{"formula": "orthorhombic Cd₂PdCa", "sg": "Pnma, no. 62", "xc": "r²SCAN", "mass density [g/cm³]": 6.90, "ΔE vs. competing phases [meV atom⁻¹]": -15, "cohesive energy per atom [eV/atom]": 2.61, "density of states at the Fermi level [per eV per atom]": 0.48}
{"formula": "tetragonal ordered Ba₀.₂₅Ca₀.₇₅TiO₃", "sg": "P4/mmm, no. 123", "xc": "r2SCANh, of the electrons alone, at long wavelengths", "birefringence δ": 0.004, "n": 2.293}
{"formula": "monoclinic Sc₆Sb₅Te", "sg": "C2/m, no. 12", "case": "(10-1) facet", "xc": "r2SCAN+rVV10", "WF [eV]": 4.0}
{"formula": "monoclinic Al₄InAgTe₈", "sg": "C2, no. 5", "xc": "HSE06", "computed smallest valence-to-conduction band separation at the same k-point [eV]": 1.21}
{"formula": "Lu3CuGeSe7", "sg": "P63", "case": "temperature: 300, mass of: Lu, mass: 88.9", "xc": "Boltzmann equation in r2SCAN+rVV10, with Lu's mass set to 88.9", "coherence fraction κ_C/(κ_P + κ_C) at room temperature from r2SCAN BTE calculations with one element's mass modified [%]": 23.17, "four-phonon contribution to the total scattering rate of heat-carrying phonons at room temperature with one element's mass modified (BTE, r2SCAN) [%]": 11.3, "κ-weighted median phonon MFP at room temperature with mass substitution on one element (Boltzmann transport, r2SCAN meta-GGA) [nm]": 17.7, "a-axis lattice thermal conductivity κ_lat at room temperature with mass substitution on one element (r2SCAN, phonon BTE) [W/m-K]": 1.09, "b-direction κ_ph at room temperature from the Peierls–Boltzmann equation at the r²SCAN level, with one element assigned a different atomic mass [W/m-K]": 1.09, "phonon thermal conductivity in the c direction at room temperature from the BTE with r2SCAN force constants and one element assigned a different mass [W/m-K]": 1.17}
{"formula": "monoclinic ZnCu₂GeSeS₃", "sg": "Cm, no. 8", "xc": "HSE06", "computed smallest valence-to-conduction band separation at the same k-point [eV]": 1.40}
{"formula": "rhombohedral SnPbTe₂", "sg": "R-3m, no. 166", "xc": "Boltzmann equation in r2SCAN+rVV10", "fraction of the phonon thermal conductivity carried by interband tunneling at room temperature (r2SCAN BTE) [%]": 21.00, "lattice thermal conductivity anisotropy κ_max/κ_min at room temperature (dispersion-corrected r2SCAN)": 1.03, "smallest principal value of the lattice thermal conductivity tensor at room temperature from r²SCAN with van der Waals interactions [W/m-K]": 1.11, "mean relative phonon linewidth at room temperature (dispersion-corrected r2SCAN) [%]": 6.5, "isotropic average of the lattice thermal conductivity tensor at room temperature (Boltzmann transport, r2SCAN meta-GGA) [W/m-K]": 1.14, "lab value": "Pb0.5Sn0.5Te (alloy, Fm-3m): thermal conductivity = 0.77 W/(m K) (295 K, less the electrons' part)"}
{"formula": "orthorhombic In₅AuSe₄S₄", "sg": "Cmm2, no. 35", "xc": "r2SCAN+rVV10", "cell volume per atom [Å³ per atom]": 26}